Simulation summary

ordered Ga0.75Al0.25N in P3m1, no. 156, neutral missing N atom (site 3 of 4), 32 atoms per supercell / revPBE+D3 (remark: doubtful) / total magnetic moment per cell: 0.500 μB / largest atomic spin magnetic moment: 0.030 μB
3R-WS2 in R3m, no. 160, two-dimensional structure, 1 monolayer / LDA / cleavage energy: 0.2 J/m²
PbCdTe2(11-20) surface in R-3m, no. 166, 6.6 Å slab / PBEsol / mean NN distance: 2.918 Å / height difference between the highest and lowest nuclei in the film: 4.569 Å / minimum interatomic distance: 2.804 Å
ordered HfTa0.5Nb0.5N2 in P3m1, no. 156, neutral Ta antisite on the Nb site, 32 atoms per supercell / r2SCAN / average outward displacement of the defect's nearest neighbors: -0.018 Å / largest displacement magnitude among host-lattice atoms: 0.020 Å
BaCoMnGe2 in Fdd2, no. 43 / SevenNet-0 (machine-learned potential) / incompressibility: 55 GPa
wurtzite ZnO in P63mc, (10-10) surface, 11.2 Å film / PBE+D3+U / ionization potential (IP): 6.1 eV; vs expt.: ionisation energy = 8 eV ((10-10) face)
fluorite-type PtSn2(111) surface, 7.4 Å slab / AM05 / N(E) within ~0.2 eV of E_F: 0.508 states/eV per atom
Al7Ga2P3As6 in Cm, no. 8 / GFN1-xTB (tight binding) / mean atomic volume: 22 Å^3/atom
ordered W0.5Mo0.5SSe in Pm, no. 6, two-dimensional structure, thickness of 2 layers / HSE06@PBE / calculated smallest direct gap: 1.476 eV; vs expt.: W0.5Mo0.5SSe (alloy, P63/mmc): optical gap = 1.74 eV (nanostructure, UV-Vis absorbance)
ilmenite-type LiNbO3 in R-3, (10-11) surface, 17.3 Å film / PBE / ionization potential (IP): 7.4 eV
ordered In0.5Ga0.5P0.5As0.5(11-20) surface in R3m, no. 160, 12.4 Å slab / HSE06@PBE / E_vac − E_CBM: 3.9 eV
Sn2Ge3CSi4 in Cm / MACE-MPA-0 (machine-learned potential) / formation enthalpy: 0.3 eV atom⁻¹
delta′-NbN in P6_3/mmc, no. 194, P incorporated on the N sublattice, 1 out of 18 / PBEsol / substitution energy E_sub: 3.8 eV
InSn(110) surface in P4/mmm, no. 123, 11.7 Å slab / MACE-MPA-0 (machine-learned potential) / surface formation energy: 0.3 J/m²
ordered AlP0.2As0.6Sb0.2(010) surface in Cm, no. 8, 6.1 Å slab / HSE06@PBE / E_vac − E_CBM: 4.8 eV
polar orthorhombic HfO2(100) surface in Pca2_1, no. 29, 7.8 Å slab / PBEsol / E_vac − E_CBM: 3.2 eV; vs expt.: HfO2 (phase not stated): electron affinity = 2.5 eV
SnGe2O6 in C2, no. 5, neutral missing O atom (site 3 of 3), vs. pure elements, 36 atoms/cell / PBE+D3 (remark: doubtful: it includes the strain energy of another functional's geometry) / defect formation enthalpy ΔH_f: 2.9 eV
ordered ZrCoP0.5Sb0.5(11-20) surface in R3m, no. 160, 8.3 Å slab / PBEsol / WF: 3.9 eV
TlGaTe2 in I4/mcm, no. 140 / MS2 / mean atomic volume: 30 Å^3/atom; vs expt.: volume = 30.48 Å³/atom (diffraction)
CdHg2Te3 in Cm, no. 8 / PBE0 / calculated largest gap near E_F: 1.254 eV / calculated HOMO-LUMO gap: 1.254 eV
LaY2LuO6 in P3m1, no. 156, Sr incorporated on the Y sublattice (4-fold site), 1 out of 6 / PBE / unit cell dimension a: 3.754 Å / lattice parameter c: 11.87 Å / ⟨d_NN⟩ (dopant site, 4-fold coordination): 2.454 Å / change in average atomic volume: 2.079 %
antifluorite Li2S(110) surface, 10.1 Å slab / r2SCAN / E_vac − E_CBM: 1.7 eV
3R-MoSe2, two-dimensional structure, thickness of 2 layers / LDA+SOC (remark: doubtful) / ionization potential (IP): 5.2 eV
Ti2AuCu in P4mm / WC / N(E) within ~0.2 eV of E_F: 0.555 states/eV per atom / Fermi-surface average of v_F: 3.923 10⁵ m/s